Calculated properties

K<sub>3</sub>InSb<sub>2</sub> (potassium indium antimonide) [Ibam] by r²SCAN+rVV10 -> calculated band gap E<sub>g</sub> 1.16 eV
layered perovskite rubidium tetrafluoromanganate(II) by r²SCAN+U -> calculated band gap E<sub>g</sub> 3.92 eV
MgSi(BO3)2 [R-3] by HSE06 -> calculated band gap E<sub>g</sub> 7.80 eV
CdCl<sub>2</sub> (cadmium chloride) [R-3m] by HSE06 -> calculated band gap E<sub>g</sub> 4.92 eV; vs measured: band gap = 6.4 eV (single crystal, near-normal-incidence reflectance)
Ga<sub>2</sub>AlAsTe<sub>3</sub> [Cm] by HSE06 -> calculated band gap E<sub>g</sub> 0.84 eV
In2S3 [I41/amd] by HSE06 -> calculated band gap E<sub>g</sub> 1.87 eV; vs measured: band gap = 2.0 eV (β, direct)
PbSnTe<sub>2</sub> (lead tin telluride) [R-3m] by HSE06 -> calculated band gap E<sub>g</sub> 0.72 eV
CsCl-type magnesium oxide by DD-RSH-CAM -> calculated band gap E<sub>g</sub> 5.68 eV; vs measured: MgO (Fm-3m): band gap = 7.83 eV
Rb<sub>2</sub>GeS<sub>3</sub> [C2/m] by HSE06 -> calculated band gap E<sub>g</sub> 3.41 eV
ScInS3 [Cmc21] by evGW0 -> calculated band gap E<sub>g</sub> 3.43 eV
wadeite-type K<sub>2</sub>TiSi<sub>3</sub>O<sub>9</sub> by HSE06 -> calculated band gap E<sub>g</sub> 5.18 eV
Sr<sub>4</sub>PtO<sub>6</sub> (strontium platinum oxide) [R-3c] by DD-r²SCANH with spin-orbit coupling -> calculated band gap E<sub>g</sub> 4.82 eV
Li<sub>2</sub>MgSnS<sub>4</sub> (lithium magnesium tin sulfide) [I-4] by HSE06 -> calculated band gap E<sub>g</sub> 3.67 eV
Sr<sub>2</sub>BiVO<sub>6</sub> (strontium bismuth vanadium oxide) [Cmc2<sub>1</sub>] by HSE06 -> calculated band gap E<sub>g</sub> 4.24 eV
schafarzikite-type MgSb<sub>2</sub>O<sub>4</sub> by an optimally tuned hybrid with spin-orbit coupling -> calculated band gap E<sub>g</sub> 4.11 eV
SrCaB5O9Cl·H2O [P1] by HSE06 -> calculated band gap E<sub>g</sub> 7.10 eV